Calculated properties

[LDA] strontium gold selenide (SrAu2Se4) [I41/a, no. 88]: density = 7.815 g/cm³, mean distance to the nearest neighbour = 2.545 Å, lattice constant a = 7.363 Å, lattice constant c = 12.50 Å, mean distance from the Se site to its 2 nearest neighbours = 2.462 Å
[GGA-PBEsol] B3N2As [P3m1, no. 156]: density = 4.584 g/cm³, mean distance to the nearest neighbour = 1.632 Å, lattice constant a = 2.808 Å, lattice constant c = 7.181 Å, mean distance from the As site to its 4 nearest neighbours = 1.962 Å
[GGA-PBEsol] lead zinc telluride (PbZnTe2) [P-4m2, no. 115]: density = 6.080 g/cm³, mean distance to the nearest neighbour = 2.771 Å, lattice constant a = 4.495 Å, lattice constant c = 7.135 Å, mean distance from the Pb site to its 4 nearest neighbours = 3.108 Å
[r²SCAN] Cu3Au-type HfIr3: density = 20.47 g/cm³, lattice constant a = 3.942 Å, mean distance from the Ir site to its 12 nearest neighbours = 2.788 Å; vs measured: a = 3.926 Å (diffraction)
[rev-vdW-DF2] PbBeSSe [P-6m2]: density = 5.519 g/cm³, mean distance to the nearest neighbour = 2.349 Å, lattice constant a = 3.742 Å, lattice constant c = 16.24 Å, mean distance from the Be site to its 4 nearest neighbours = 2.233 Å
[GGA-PBEsol] NbNiGe2Si2 [C2, no. 5]: density = 6.749 g/cm³, mean distance to the nearest neighbour = 2.610 Å, lattice constant a = 4.756 Å, lattice constant b = 8.105 Å, lattice constant c = 5.095 Å, β of the conventional cell = 117.8 °
[GGA-PBE] HfSiO4 [F-43m, no. 216], biaxial ε∥ = +1%, (001) plane: density = 3.193 g/cm³, mean distance to the nearest neighbour = 1.687 Å, shortest distance from Hf to its first shell of neighbours = 1.940 Å, longest distance from Hf to its first shell of neighbours = 1.940 Å, strain normal to the (001) plane = -1.546 %; vs measured: unstrained HfSiO4 (phase not stated): density 6.97 g/cm³
[GGA-PBE] intermetallic CoFe [Imma, no. 74], initial structure: C2/m: density = 8.313 g/cm³, mean distance to the nearest neighbour = 2.452 Å, lattice constant a = 2.833 Å, lattice constant b = 4.013 Å, lattice constant c = 8.067 Å, shortest distance from Co to another atom = 2.452 Å; vs measured: CoFe (phase not stated): density 8.3 g/cm³ (Permendur, nominal 50% Co)
[GGA-PBEsol] PbSiGe2 [P3m1, no. 156]: density = 6.055 g/cm³, mean distance to the nearest neighbour = 2.521 Å, lattice constant a = 4.164 Å, lattice constant c = 20.85 Å, mean distance from the Pb site to its 4 nearest neighbours = 2.665 Å
[GGA-PBEsol] hafnium niobium boride (HfNbB2) [Pmn21, no. 31]: density = 10.20 g/cm³, mean distance to the nearest neighbour = 2.138 Å, lattice constant a = 3.152 Å, lattice constant b = 6.318 Å, lattice constant c = 4.792 Å, mean distance from the Nb site to its 6 nearest neighbours = 2.415 Å
[GGA-PBE] NbAlN [P31m]: density = 5.956 g/cm³, mean distance to the nearest neighbour = 2.067 Å, lattice constant a = 5.199 Å, lattice constant c = 4.783 Å, mean distance from the Nb site to its 3 nearest neighbours = 2.202 Å
[r²SCAN] cubic Sr2NiWO6: density = 6.937 g/cm³, mean distance to the nearest neighbour = 2.104 Å, lattice constant a = 7.894 Å, mean distance from the Sr site to its 12 nearest neighbours = 2.791 Å; vs measured: Sr2NiWO6 (tetragonal double perovskite, I4/m): density 6.97 g/cm³ (powder, nanostructure, 292 K, X-ray density, nanocrystalline, 49 nm crystallites, XRD Rietveld refinement)